Computed values

Calculations on TaTiMo$_2$ [Cmm2, No. 35] with MACE-MPA-0 (machine-learned potential) yield a bulk modulus of 201 GPa.

With EAM (force field), we obtain for TiCu [R-3m, No. 166] (remark: doubtful: it relaxed to a cell whose proportions differ from the given one's by over 8%) a bulk modulus of 90 GPa.

Calculations on rock-salt ScSe [Fm-3m] with DFT (PBE) yield a bulk modulus of 82 GPa.

Calculations on YAgF$_4$ [R-3m, No. 166] with SevenNet-0 (machine-learned potential) yield a bulk modulus of 65 GPa.

Calculations on CaMg$_2$Sb$_2$ [P-3m1, No. 164] with PET-OMat-S (machine-learned potential) yield a bulk modulus of 40 GPa.

Calculations on rock-salt HfC with optB88-vdW yield a bulk modulus of 241 GPa. In experiments on it, the bulk modulus is 241 GPa (298 K).

Calculations on SnZrO$_3$ [Pm-3m, No. 221] with MACE-MPA-0 (machine-learned potential) yield a bulk modulus of 159 GPa.

Calculations on HfTi2C3 [I4/mmm] with DFT (PBE) yield a bulk modulus of 240 GPa.

With DFT (PBEsol), we obtain for ZrOS [P213] a bulk modulus of 144 GPa.

With DFT (PBEsol), we obtain for CsCl-type InRh a bulk modulus of 175 GPa.

With DFT (PBEsol), we obtain for Ga$_3$PSb$_2$ [Imm2, No. 44] (lattice parameters set to Ga$_3$PAs$_2$ values) a bulk modulus of 117 GPa.

Calculations on Pt$_7$Ni [P2/m, No. 10] with MEAM (force field) yield a bulk modulus of 276 GPa.

With DFT (PBEsol), we obtain for Ga$_3$P$_2$As [Imm2, No. 44] a bulk modulus of 80 GPa.

With PET-OMAD-S (machine-learned potential), we obtain for NaF [Fm-3m, No. 225] (lattice parameters set to AgF values) a bulk modulus of 24 GPa. Experimentally, unstrained NaF (Fm-3m) has a bulk modulus of 46.5 GPa (ultrasonic).

With DFT (PBEsol), we obtain for CuCl [Fm-3m] (remark: doubtful) a bulk modulus of 80 GPa. Experiment gives CuCl (zincblende, F-43m) a bulk modulus of 39.33 GPa (single crystal, adiabatic, ultrasonic pulse).

Calculations on CoAl$_2$ [P-3m1, No. 164] with DFT (LDA) yield a bulk modulus of 130 GPa.

Calculations on Al3P2Sb [P3m1] with DFT (PBEsol) yield a bulk modulus of 71 GPa.

Calculations on TiTaMoAl$_9$ [Fmm2, No. 42] with PET-OMat-S (machine-learned potential) yield a bulk modulus of 125 GPa.

Calculations on HgO [P6$_3$mc, No. 186] with PW91 yield a bulk modulus of 75 GPa. Measurements on HgO (Pnma) find a bulk modulus of 44 GPa (powder, high-pressure X-ray diffraction).

With PET-OMAD-S (machine-learned potential), we obtain for NbMo$_2$CN$_2$ [P-6m2, No. 187] a bulk modulus of 327 GPa.

With MACE-MPA-0 (machine-learned potential), we obtain for Mg$_2$Zn$_3$O$_5$ [Imm2, No. 44] a bulk modulus of 125 GPa.

Calculations on InCuNiSn [Pmm2] with PET-OMat-S (machine-learned potential) yield a bulk modulus of 79 GPa.

With PBE+D3(BJ), we obtain for In [I4/mmm] a bulk modulus of 42 GPa. As measured, it has a bulk modulus of 41.1 GPa (fct).

Calculations on Au$_7$Cu [C2/m, No. 12] with MACE-MPA-0 (machine-learned potential) yield a bulk modulus of 134 GPa.

Calculations on Nb$_2$VRu$_3$Si$_3$ [Amm2, No. 38] with SevenNet-0 (machine-learned potential) yield a bulk modulus of 214 GPa.

Calculations on TiWO$_5$ [Pmc2$_1$, No. 26] with PET-OMAD-S (machine-learned potential) yield a bulk modulus of 17 GPa.

Calculations on Cs$_2$PdC$_2$ [P-3m1, No. 164] with PET-OMat-S+D3(BJ) (machine-learned potential) yield a bulk modulus of 31 GPa.

With PET-OMat-S (machine-learned potential), we obtain for Cu$_3$In$_5$ [Pm, No. 6] a bulk modulus of 48 GPa.

Calculations on W$_5$Nb [Cmmm, No. 65] with MACE-MPA-0 (machine-learned potential) yield a bulk modulus of 334 GPa.

Calculations on wurtzite AlSb [P63mc] with DFT (PBEsol) yield a bulk modulus of 54 GPa. Measurements on AlSb (sphalerite, F-43m) find a bulk modulus of 59.3 GPa (300 K, from elastic constants, ultrasonic wave propagation).

With MACE-MPA-0 (machine-learned potential), we obtain for Ge$_7$C [P-43m, No. 215] a bulk modulus of 78 GPa.

Calculations on B2 PdAl with DFT (PBEsol) yield a bulk modulus of 169 GPa.